Computed values

AlCr5 [Cmmm] by r²SCAN+rVV10 (remark: doubtful) => largest spin moment on one atom 2.741 μB
orthorhombic MgSiN2, Mg-site Re, 12.5% Re by DFT-HSE06 (remark: doubtful: differences from other cells or methods may come from unequal k-meshes, smearings or other settings) => largest spin moment on one atom 0.469 μB
SnMnFe2N [P4/mmm] by DFT (LDA) => largest spin moment on one atom 0.000 μB
Cu2MnSiS4 [I-42m], (100) surface, 10.6 Å film by HISS => largest spin moment on one atom 4.366 μB
ordered In1.5Al0.5Se3 [Cm], In-site Hg (4-fold site), 1 in 12 by TASK => largest spin moment on one atom 0.138 μB
AcScO3 [Imma], Zr substituting for Ac, 1 in 8 by DFT-r2SCAN (remark: doubtful: differences from other cells or methods may come from unequal k-meshes, smearings or other settings) => largest spin moment on one atom 0.466 μB
KUO3 [Pm-3m] by LDA+U+SOC => largest spin moment on one atom 0.628 μB, largest orbital moment on one atom, in size 1.151 μB; vs experimental value: ordered moment 0.2 μB (for U, low-temperature neutron powder diffraction)
LiBH4 [Ama2], neutral Cu interstitial, 48-atom cell by DFT-r2SCAN => largest spin moment on one atom 0.122 μB